DFT results

Within GGA-PBEsol, InGa2AlSb4 (space group Pmm2) (at 4 GPa) is found to have a lowest optical phonon frequency at Γ (imaginary shown as negative) of 27.83 cm-1.

In2Ca (space group P6_3/mmc) (under biaxial strain of +1.5% in the (10-10) plane, other dimensions fixed) was studied in GGA-PBE, where its calculated band gap equals 0.00 eV.

Within PBEsol+U, FeBi2ScO6 (space group R3) is found to have a calculated band gap of 2.00 eV.

Re2CsP2 (space group I4/mmm) was studied in DFT-LDA, where its mean atomic volume equals 21.5 Å³ per atom.

Hf4CN2 (space group I-4m2) (-2.4% biaxial strain in the (100) plane, other dimensions held) was studied in PET-MAD-S 1.6 (machine-learned potential), where its strain energy equals 26.07 meV atom⁻¹ and its half-trace of the in-plane stress tensor (compression negative) equals -13.80 GPa.

yttrium orthocobaltite (space group R3c) was studied in SCAN (remark: doubtful), where its electron effective mass m* equals 1.18 m₀.

elemental selenium (space group P3_121) was studied in PBE+D3(BJ), where its mean atomic volume equals 24.5 Å³ per atom. In the lab, Se (P3121) shows a volume of 26.10 Å³/atom (diffraction).

MoZrPBr (space group Pmm2) was studied in r2SCAN meta-GGA, where its DOS within ~0.2 eV of EF equals 0.447 states/eV per atom and its mean magnitude of the group velocity on the Fermi surface equals 2.425 10⁵ m/s.

Ti3CN2 (space group Immm) was studied in GFN1-xTB (tight binding), where its B0 equals 247 GPa.

Within mBJ, Sn2Ge2SSe3 (space group Pm) ([010], [001] shear strain component = +3.6%) is found to have a calculated smallest valence-to-conduction band gap at the same k-point of 1.199 eV.

WHfO4 (space group I-4m2) was studied in r2SCAN meta-GGA, where its calculated band gap equals 0.00 eV.

Mo4SSe5Te2 (space group P3m1) (P3m1 order with 12% unlike pairs) was studied in DFT-LDA (remark: doubtful: it includes the strain energy of another functional's geometry), where its E_f equals -0.60 eV atom⁻¹.

Mo2VLa (space group P2/m) was studied in PET-OMat-S (machine-learned potential), where its lowest optical phonon frequency at Γ (imaginary shown as negative) equals 68.22 cm-1.

Within rigid-ion Morse (force field), NiTiO3 (space group R3c) (+2% biaxial strain in the (0001) plane) is found to have a strain energy of 9.868 meV atom⁻¹ and a half-trace of the in-plane stress tensor (compression negative) of 7.579 GPa.

Within PBE+D3(BJ), CdTeMoO6 (space group P-42_1m) (biaxially strained by -1% in the (001) plane) is found to have a strain energy of 1.555 meV atom⁻¹ and a half-trace of the in-plane stress tensor (compression negative) of -1.774 GPa.

Within SevenNet-l3i5 (machine-learned potential), Al2NP (space group P3m1) (remark: without LO-TO splitting) is found to have a highest Γ-point phonon frequency of 616 cm-1.

Within GGA-PBE, Cu3Au-type Pd3Mn is found to have a single-crystal elastic constant C44 of 84.89 GPa and a largest on-site spin moment of 3.936 μ_B. Experiment gives Pd3Mn (tetragonal, I4/mmm) an ordered moment of 4.1 μB (for Mn, 77 K).

Pb8S3Se5 (space group Pm) (biaxially strained by -1.6% in the (001) plane) was studied in mBJ (remark: doubtful), where its harmonic mean of the directional hole effective masses equals 0.168 m₀.

AlGaIn2N4 (space group Pm) (biaxially strained by +3% in the (010) plane) was studied in GGA-PBE, where its mean atomic volume equals 14.0 Å³ per atom.

AgCuGa2Se4 (space group I-4) (+2% biaxial strain in the (001) plane, other dimensions held) was studied in GGA-PBEsol, where its strain energy equals 7.699 meV atom⁻¹ and its half-trace of the in-plane stress tensor (compression negative) equals 2.595 GPa.

Cu2MnGaSe4 (space group I-4) (+1% uniaxial strain along [001]) was studied in GGA-PBEsol, where its magnetization M equals 0.50 μ_B/atom.

Within r2SCAN+D4, bismuth selenide bromide (space group Pnma) (at the lattice parameters of BiSBr) is found to have a harmonic mean of the directional hole effective masses of 0.550 m₀.

Within GFN1-xTB (tight binding), Al4PAs2Sb (space group Pm) (biaxially strained by -1.5% in the (010) plane) is found to have a strain energy of 3.559 meV atom⁻¹ and a half-trace of the in-plane stress tensor (compression negative) of -1.602 GPa.

Within PET-OMat-S (machine-learned potential), TaNbC2 (space group C2/m) (-1.6% uniaxial strain along [001]) is found to have a strain energy of 3.417 meV atom⁻¹ and a uniaxial stress (+ tensile, − compressive) of -6.079 GPa.